Calculated properties

formula & symmetry & case & method & volume [Å³/atom] & experimental value \\
\hline
rocksalt silver chloride & - & - & DFT (PBEsol) & 20.2 & volume 21.33 Å³/atom (diffraction) \\
HfZrTi$_2$Ge$_4$ (hafnium zirconium titanium germanide) & Pmm2 & periodic 2/2 multilayer & DFT (PBE) & 17.8 & - \\